Simulation summary

Formula & Symmetry & Case & lab value & Method & Remark & Result \\
\hline
NbRu2Mn & Fm-3m & - & - & hybrid DFT (HSE06) & - & volume 14.8 Å³ per atom \\
CdHg3ZnS5 & R3m & external pressure of 1 GPa & - & hybrid DFT (HSE06) & - & calculated band gap 0.95 eV \\
BaSrZr2O6 & Imm2 & - & - & hybrid DFT (HSE06) & - & calculated band gap 5.03 eV \\
RbBeSb & P-6m2 & on the lattice of KBeSb & - & hybrid DFT (HSE06) & - & calculated band gap 1.40 eV \\
CsRbAg2S2 & P4mm & - & - & vdW-DF2 & doubtful & hole mass (harmonic mean over directions) 0.995 m_e \\
SrZrGe2O7 & C2 & - & - & SevenNet-l3i5 (machine-learned potential) & - & shear modulus (Hill average) 44.82 GPa; Young's modulus (Hill average) 118.5 GPa; Poisson's ratio (Hill average) 0.322; longitudinal speed of sound in a polycrystal 6.124 km/s; transverse speed of sound in a polycrystal 3.138 km/s; elastic Debye temperature 429.5 K \\
KSrI3 & Cmcm & external pressure of 2 GPa & - & DFT (r2SCAN) & - & lowest optical phonon at the zone centre (negative if imaginary) 22.11 cm⁻¹; mean electronic relative permittivity 3.400; long-wavelength refractive index (mean over directions) 1.844 \\
AuZn3 & Pm-3m & on the lattice of AuNi3 & - & r2SCAN+rVV10 & - & density of states within about 0.2 eV of the Fermi level 0.174 states/eV per atom; mean Fermi velocity 15.35 10⁵ m/s \\
wurtzite GaP & P63mc & +3.6% biaxial strain in the (10-10) plane, other dimensions held & GaP (P63mc): band gap = 2.19 eV (nanostructure, film, 10 K, photoluminescence excitation) & DFT (LDA) & - & calculated smallest direct gap 0.988 eV \\
AlBAs2 & P-4m2 & -0.5% (001) biaxial strain & - & AM05 & - & calculated band gap 0.53 eV \\
TiNbRu2 & C2/m & - & - & hybrid DFT (HSE06) & - & volume 14.9 Å³ per atom \\
Mg4NbS3O2 & Cm & - & - & hybrid DFT (HSE06) & - & density of states within about 0.4 eV of the Fermi level 0.333 states/eV per atom \\
Zn2Ni3In & R-3m & - & - & PET-OMat-S (machine-learned potential) & - & lowest optical phonon at the zone centre (negative if imaginary) -40.59 cm⁻¹ \\
ordered ScSe0.5Te0.5 & R-3m & - & - & PET-OMat-S (machine-learned potential) & - & lowest optical phonon at the zone centre (negative if imaginary) 113.3 cm⁻¹ \\
SrPbLaTaO6 & Cm & at the lattice parameters of BaSrLaTaO6 & - & hybrid DFT (HSE06) & - & lowest optical phonon at the zone centre (negative if imaginary) -37.08 cm⁻¹ \\
VRh & P2/m & +1% (001) biaxial strain & - & DFT (r2SCAN) & - & longest distance from V to its first shell of neighbours 2.781 Å; strain normal to the (001) plane -0.789 % \\
BaTaO3 & Cmmm & on the lattice of SrTaO3 & - & DFT-PBEsol & - & electron-phonon coupling constant λ 0.207; electrons' mean free path at 300 K 19.46 nm \\
HfTeH2 & R-3m & - & - & hybrid DFT (HSE06) & - & calculated band gap 0.52 eV \\
MgHg3Te4 & P-43m & - & - & DFT (r2SCAN) & - & shear modulus (Hill average) 13.74 GPa; Young's modulus (Hill average) 36.91 GPa; highest zone-centre vibration of the computed cell 243.5 cm⁻¹; energy of mixing from HgTe and MgTe in the F-43m structure 12.02 meV/atom; Poisson's ratio (Hill average) 0.344; longitudinal speed of sound in a polycrystal 2.929 km/s \\
Sr3Ca3CoCu2Al3 & Cm & external pressure of 1 GPa & - & HSE03+SOC & - & density of states within about 0.4 eV of the Fermi level 0.755 states/eV per atom \\
ordered Mo0.75W0.25 & Fm-3m & - & - & hybrid DFT (HSE06) & - & volume 15.5 Å³ per atom \\
IrAsSe & P213 & - & - & DFT (r2SCAN) & - & volume 17.8 Å³ per atom \\
Sc4AsSb2Bi & P2/m & - & - & DFT-PBEsol & - & lowest optical phonon at the zone centre (negative if imaginary) 68.37 cm⁻¹ \\
Al2In2PAsSb2 & Cm & -1.5% [100] uniaxial strain & - & MACE-MPA-0 (machine-learned potential) & without LO-TO splitting & highest zone-center phonon frequency 341 cm⁻¹ \\